First-principles data

crystal & symmetry & system & theory & remark & result & measured \\
\hline
C$_6$H$_{12}$N$_4$O$_8$Ge & No. 2 & - & r2SCAN+D3(BJ) & - & mean atomic volume 10 Å3/atom & - \\
BaMgAg$_2$Nb$_2$O$_8$ & No. 147 & - & SevenNet-0 (machine-learned potential) & - & mean atomic volume 15 Å3/atom & - \\
InC4O2F2 & P-1 & - & DFT-HSE06 & - & calculated E$_{gap}$ 2.1 eV & - \\
C$_6$H$_3$Cl$_2$NO$_2$ & No. 11 & at p = 2 GPa & r2SCAN+D4 & - & electron band mass 2.08 m₀ & - \\
La2GaTe & P4/mmm & - & r2SCAN+D4 & - & DOS near E$_F$ (about ±0.2 eV) 0.788 states/eV per atom; mean Fermi speed 3.476 10⁵ m/s & - \\
Li2BaSiO4 & I-42m & - & MACE-MPA-0 (machine-learned potential) & - & mean atomic volume 13 Å3/atom & Li2BaSiO4 (P63cm): volume = 12.55 Å³/atom (298 K, diffraction) \\
Hf4ZrS10 & C2/m & +4.5% shear strain between [010] and [001] & r2SCAN+D3(BJ) & doubtful & electron band mass 0.58 m₀ & - \\
KBaGeO$_3$F & No. 187 & - & vdW-DF & doubtful & directional harmonic mean hole mass ⟨1/m$_h$*⟩⁻¹ 1.726 m₀ & - \\
C$_{28}$H$_{26}$Sn$_2$ & No. 2 & - & rVV10 & without LO-TO splitting & ω$_{max}$(Γ) 3152 cm^-1 & - \\
MnCoZn$_6$ & No. 225 & - & MACE-MPA-0 (machine-learned potential) & - & mean atomic volume 14 Å3/atom & - \\
YAl$_6$BN$_8$ & No. 156 & - & DFT-PBEsol & - & mean atomic volume 11 Å3/atom & - \\
PtCoSi$_4$ & No. 166 & - & DFT-r2SCAN & - & DOS near E$_F$ (about ±0.4 eV) 0.206 states/eV per atom & - \\
Pt$_2$SeS & No. 123 & - & DFT (LDA) & - & calculated E$_{gap}$ 0.0 eV & - \\
C4H4GaI3N2 & P-1 & -1.6% biaxial strain in the (001) plane & HSE06+D3(BJ) & doubtful & directional harmonic mean hole mass ⟨1/m$_h$*⟩⁻¹ 2.133 m₀ & - \\
IrZn2Cu4 & R3m & - & DFT-r2SCAN & - & mean atomic volume 13 Å3/atom & - \\
Ca$_4$TiN$_4$ & No. 2 & -3% strain applied along the [001] axis & DFT-HSE06 & - & calculated E$_{gap}$ 2.5 eV & - \\
Ag2CuInS4 & Ama2 & - & PET-OMat-S (machine-learned potential) & - & K$_0$ 60 GPa & - \\
SrCa$_3$Cu$_4$ & No. 156 & - & DFT-HSE06 & - & calculated E$_{gap}$ 0.0 eV & - \\
yttrium hypocarbide (Y$_2$C) & No. 166 & - & DFT-PBEsol & - & cell length a 3.562 Å; c 18.27 Å; crystallographic density D$_x$ 4.710 g cm⁻³; mean nearest-neighbour distance 2.453 Å & a = 3.616, c = 17.965 Å \\
Co$_5$GaAs & No. 123 & - & AM05+SOC & - & net magnetization 0.6 μB per atom & - \\
CsPbH & No. 11 & - & DFT-PBEsol & - & elastic-constant Debye temperature T$_D$ 99.36 K & - \\
Ta$_4$Mo$_3$ & No. 139 & - & DFT-PBEsol & - & lowest zone-centre optic mode frequency (negative when imaginary) 53.84 cm^-1; R at 589 nm 56.65 %; RI at 589 nm 3.477; imaginary refractive index (589 nm) 3.470; RI at 193 nm 1.002; imaginary refractive index (193 nm) 3.160 & - \\
TiPd2O6 & P-31m & on the lattice of ZrPd2O6 & MS2 & - & calculated smallest valence-to-conduction band gap at the same k-point 1.216 eV & - \\
RuAgF6 & R-3 & -2.4% uniaxial strain along [0001] & DFT-r2SCAN & - & mean atomic volume 14 Å3/atom & - \\